DFT results

In the lab, SbAsO4 (P21/m) shows a volume of 14.65 Å³/atom (diffraction). At the r2SCAN+D4 level, SbAsO4 (P21/m) shows a cell volume per atom of 15 Å³/atom.
At the DFT (r2SCAN) level, BaMg2IrH8 (Pmmm) shows a cell volume per atom of 12 Å³/atom.
According to r2SCAN+rVV10, RbCuBr2 (I4/mcm) has a cell volume per atom of 32 Å³/atom.
At the DFT (r2SCAN) level, K2Lu3Zn5Ge5 (P3m1) shows a cell volume per atom of 22 Å³/atom.
At the DFT (r2SCAN) level, Li3ScF6 (P321) shows a cell volume per atom of 10 Å³/atom.
According to DFT (r2SCAN), ZrBe (Cmcm) has a cell volume per atom of 16 Å³/atom.
At the DFT (r2SCAN) level, NiCd4 (Im-3m) shows a cell volume per atom of 22 Å³/atom.
Experimentally, LaIr2Si2 (I4/mmm) has a volume of 17.18 Å³/atom (diffraction). At the DFT (r2SCAN) level, high-temperature LaIr2Si2 shows a cell volume per atom of 18 Å³/atom.
At the DFT (r2SCAN) level, potassium thioarsenate (R3c) shows a cell volume per atom of 28 Å³/atom.
According to r2SCAN+rVV10, Cs2NaYH6 (Fm-3m) has a cell volume per atom of 19 Å³/atom.
At the r2SCAN+rVV10 level, Na3SrAu (Cmcm) shows a cell volume per atom of 35 Å³/atom.
At the DFT (r2SCAN) level, Zr5RuSb3 (P63/mcm) shows a cell volume per atom of 21 Å³/atom.
According to DFT-PBEsol, Mg2Ag2In (R3m) has a cell volume per atom of 19 Å³/atom.
At the DFT (r2SCAN) level, Na6OSBr2 (Fm-3m) shows a cell volume per atom of 23 Å³/atom.
At the DFT (r2SCAN) level, thallium(I) orthovanadate (Imm2) shows a cell volume per atom of 20 Å³/atom.
As measured, Na3NbO4 (C2/m) has a volume of 12.25 Å³/atom (300 K, diffraction). At the DFT (r2SCAN) level, sodium orthoniobate (C2) shows a cell volume per atom of 12 Å³/atom.
According to DFT (r2SCAN), Nb8C7 (P4332) has a cell volume per atom of 12 Å³/atom.
According to DFT (r2SCAN), K2Ag2Cd (R-3m) has a cell volume per atom of 40 Å³/atom.
At the DFT (r2SCAN) level, YCo2Si2 (I4/mmm) shows a cell volume per atom of 14 Å³/atom.
According to DFT (r2SCAN), CaRhHgH (P-6m2) has a cell volume per atom of 17 Å³/atom.
According to DFT (r2SCAN), Ca2BeAs2 (Ibam) has a cell volume per atom of 22 Å³/atom.
When Cs2HgO2 (I4/mmm) is measured, the volume is 27.46 Å³/atom (diffraction). According to DFT (r2SCAN), Cs2HgO2 (I4/mmm) has a cell volume per atom of 28 Å³/atom.
At the DFT (r2SCAN) level, K3Na3(NO2)Br5 (P1) shows a cell volume per atom of 26 Å³/atom.
At the DFT (r2SCAN) level, La2InAlH12 (R-3) shows a cell volume per atom of 10 Å³/atom.
At the r2SCAN+rVV10 level, Cs2ZnGeCl6 (R3m) shows a cell volume per atom of 33 Å³/atom.
According to r2SCAN+rVV10, Y4CdCl12 (C2/m) has a cell volume per atom of 25 Å³/atom.
At the DFT (r2SCAN) level, NbVAs (P-62m) shows a cell volume per atom of 15 Å³/atom.
According to hybrid DFT (HSE06), Sc(CO3)F (Pmma) has a cell volume per atom of 13 Å³/atom.
According to DFT-PBE, NaLiW2N2F8 (P-4m2) has a cell volume per atom of 16 Å³/atom.
In the lab, PrPdSb2 (P4/nmm) shows a volume of 24.59 Å³/atom (diffraction). According to r2SCAN+rVV10, PrPdSb2 (P4/nmm) has a cell volume per atom of 25 Å³/atom.
According to r2SCAN+rVV10, PdSeS (P21/c) has a cell volume per atom of 21 Å³/atom.
According to DFT (r2SCAN), ZrFeP (Pnma) (no spin) has a cell volume per atom of 14 Å³/atom.